Zn5Ag (P4/mmm), on the lattice of Au5Ag | HSE | calculated bandgap 0.00 eV
trigonal ScInRb2S4 (P-3m1, trigonal) | HISS | calculated bandgap 3.51 eV
rhombohedral Ge2Sn3 (R3m, rhombohedral) | PET-MAD-S 1.6 (machine-learned potential) | mean atomic volume 30.4 Å^3/atom
Sb2O5 (C2/c) | MACE-MPA-0 (machine-learned potential) | ΔEf -1.44 eV per atom [experiment: formation enthalpy -971.9 kJ/mol, or -1.439 eV/atom (298 K)]
TaSbO5 (P4/n) | r2SCAN+D3(BJ) | softest optical mode frequency at q = 0 (negative if unstable) 62.92 cm-1 | ε∞ (isotropic average) 4.371 | orientationally averaged refractive index in the long-wavelength limit 2.091 | birefringence (ne − no) 0.023
Ba2SiGeO6 (P21) | HSE | calculated bandgap 5.72 eV
tetragonal Al4MgAgLa (P4/mmm, tetragonal), using the LaAgMgIn4 cell parameters | r²SCAN | calculated bandgap 0.00 eV
monoclinic VZrSe2Te2 (P2/m, monoclinic) | rVV10 | bulk elastic modulus 35 GPa
hexagonal InScCO (P63mc, hexagonal) | MACE-MPA-0 (machine-learned potential) | ΔEf -1.11 eV per atom
trigonal AsP3 (P-3m1, trigonal) | rVV10 | ΔEf 0.05 eV per atom
tetragonal CsMg4SbBi2 (P4/mmm, tetragonal) | GGA-PBEsol | mean atomic volume 32.2 Å^3/atom
triclinic CdMgSeS (P1, triclinic) | r2SCAN+rVV10 | mean atomic volume 24.6 Å^3/atom
trigonal Ti3S5Se (P3m1, trigonal) | HSE06+D3(BJ) | ΔEf -1.39 eV per atom
hexagonal CuPtW (P-6m2, hexagonal) | r²SCAN | mean atomic volume 14.1 Å^3/atom
tetragonal SnGeO2 (P4mm, tetragonal) | rVV10 | calculated bandgap 0.92 eV
rhombohedral Pb3FeSeTe3 (R3m, rhombohedral) | GGA-PBEsol (remark: not the ground state) | N(E) within ~0.2 eV of EF 0.675 states/eV per atom | spin polarization near EF -72.38 % | largest atomic spin magnetic moment 3.255 Bohr magnetons
L12 InPt3 (Pm-3m, cubic), uniaxial [001] strain of +3.6% | PET-OMat-S (machine-learned potential) | mean atomic volume 16.7 Å^3/atom [experiment: unstrained InPt3 (Pm-3m): volume 15.86 Å³/atom (diffraction)]
CrO (P42/mmc) | r²SCAN (remark: not the ground state) | mean atomic volume 11.6 Å^3/atom
orthorhombic RbO2Cl (Cmcm, orthorhombic), using the KO2Cl cell parameters | HSE06+BSE | lowest direct exciton binding energy 3.129 eV | lowest dipole-allowed exciton energy 3.885 eV
4H-tin disulfide (P63mc, hexagonal) | HSEsol | calculated bandgap 2.06 eV [experiment: band gap 2.22 eV (4-layer polytype, optical absorption)]
CaCuGeSi2 (I4mm) | HSE03 | calculated bandgap 0.00 eV
orthorhombic Ag2Rb3I5 (Immm, orthorhombic) | GGA-PBEsol | ΔEf -1.11 eV per atom
trigonal lanthanum yttrium oxide (LaYO3) (P-3m1, trigonal), under 2.5 GPa pressure | AM05 | calculated bandgap 3.97 eV
tetragonal CuYOSe (P4/nmm, tetragonal), under 10 GPa pressure | GGA-PBEsol | mean atomic volume 14.5 Å^3/atom